First-principles data

| Formula | Space group | System | Theory | Remark | Result | experiment |
|---|---|---|---|---|---|---|
| trigonal YScInN$_3$ (yttrium scandium indium nitride) | P3m1, trigonal | ε_[0001] = -3%, uniaxial | r²SCAN | - | computed band-gap energy 1.60 eV | - |
| trigonal S1 Se2 Te1 Ti2 | P3m1, trigonal | -1.5% isotropic strain within the (0001) plane | optB88-vdW | - | electronic density of states near the Fermi level (within about 0.2 eV) 0.623 states/eV per atom | - |
| trigonal C1 Si4 Sn1 | P3m1, trigonal | - | MACE-MPA-0 (machine-learned potential) | doubtful: it relaxed to a cell whose proportions differ from the given one's by over 8%; without LO-TO splitting | highest optical phonon frequency at Γ 626 cm-1 | - |
| hexagonal C2 N3 Nb4 V1 | P$\bar{6}$m2, hexagonal | - | GGA-PBE | - | atomic volume 10.7 Å3/atom | - |
| InGa3Se4 | P3m1 | - | PBE0@PBE | - | computed smallest direct gap 1.975 eV | - |
| B2 FeRh | Pm-3m | - | GGA-PBEsol | - | net magnetic moment μ 2.09 Bohr magnetons per atom | saturation moment per atom = 1.85 μB (CsCl-type, polycrystal, 52.0 at.% Rh; high-temperature ferromagnetic phase, extrapolated to 0 K, magnetization) |
| ScInN2 | P3m1 | - | SevenNet-0 (machine-learned potential) | - | atomic volume 15.3 Å3/atom | - |
| tetragonal As2 Hg4 S1 | P4/mmm, tetragonal | - | optB88-vdW | - | electronic density of states near the Fermi level (within about 0.2 eV) 0.395 states/eV per atom | - |
| CsRbBa2Cl6 | P4/mmm | on the lattice of CsRbPb2Cl6 | PBE0@PBE | - | computed band-gap energy 6.52 eV | - |
| tetragonal SnZnS$_2$ (tin zinc sulfide) | P4/mmm, tetragonal | - | r²SCAN | - | atomic volume 20.3 Å3/atom | - |
| monoclinic Mo1 S2 Se2 W1 | Cm, monoclinic | +1.5% isotropic strain within the (100) plane | DFT-LDA | - | computed band-gap energy 0.72 eV | Mo1 S2 Se2 W1 (alloy, P63/mmc): optical gap = 1.74 eV (nanostructure, UV-Vis absorbance) |
| orthorhombic ordered Hf$_{0.5}$Zr$_{0.5}$O$_2$ | Pmmn, orthorhombic | +2.4% isotropic strain within the (001) plane | GGA-PBEsol | - | computed smallest direct gap 3.779 eV | - |
| Nb1 S1 Se1 | - | two-dimensional crystal, +0.75% in-plane uniaxial strain perpendicular to the shortest lattice vector | r²SCAN | doubtful | work function Φ 5.81 eV | - |
| monoclinic Ge2 Se3 Sn1 | Cm, monoclinic | - | GGA-PBE | - | heat of formation -0.30 eV atom⁻¹ | - |
| monoclinic ordered SnS$_{1.75}$Se$_{0.25}$ | Cm, monoclinic | -3% isotropic strain within the (100) plane | SevenNet-l3i5+D3(BJ) (machine-learned potential) | - | strain-induced change in total energy 20.17 meV/atom; ⟨σ$_∥$⟩ (tension positive) -4.952 GPa | - |
| rhombohedral Li$_2$BiNbO$_6$ (lithium bismuth niobium oxide) | R3, rhombohedral | - | GGA-PBE | doubtful | hole effective mass (harmonic mean over directions) 2.187 m_e | - |
| tetragonal CaO$_2$ (calcium oxide) | I4/mmm, tetragonal | - | optB88-vdW | - | electron effective mass m* 1.47 m_e | - |
| orthorhombic CoNi$_3$Si$_8$ (cobalt nickel silicide) | Cmmm, orthorhombic | ε_[001] = +1%, uniaxial | GGA-PBE | - | unit cell dimension a 7.652 angstrom; cell parameter along the b axis 10.72 angstrom; c-axis lattice parameter 3.869 angstrom; density ρ 4.810 g/cm3; average nearest-neighbor distance 2.325 angstrom; shortest Si–neighbor distance in the first coordination shell 2.309 angstrom | - |
| cubic CsO$_4$Cl | F$\bar{4}$3m, cubic | ε_[110] = +0.5%, uniaxial | GGA-PBE | - | electron effective mass m* 0.57 m_e | - |
| CdF$_2$ (cadmium fluoride) | - | two-dimensional crystal, uniaxially strained by +3.2% along a shortest lattice vector, transverse dimensions unchanged | GGA-PBEsol | doubtful | hole effective mass (harmonic mean over directions) 2.828 m_e | - |
| trigonal Al1 As1 Ga1 Sb1 | P3m1, trigonal | - | PET-OMat-S (machine-learned potential) | - | atomic volume 26.7 Å3/atom | - |
| cubic intermetallic MoRu$_2$Al | Fm$\bar{3}$m, cubic | - | DFT-LDA | - | heat of formation -0.30 eV atom⁻¹ | - |
| tetragonal Sr$_2$TiBiO$_6$ (strontium titanium bismuth oxide) | P4/mmm, tetragonal | - | LAK | doubtful: it includes the strain energy of another functional's geometry | heat of formation -2.63 eV atom⁻¹ | - |
| AgBiO2 | R-3m | - | HSEsol | - | computed band-gap energy 1.84 eV | - |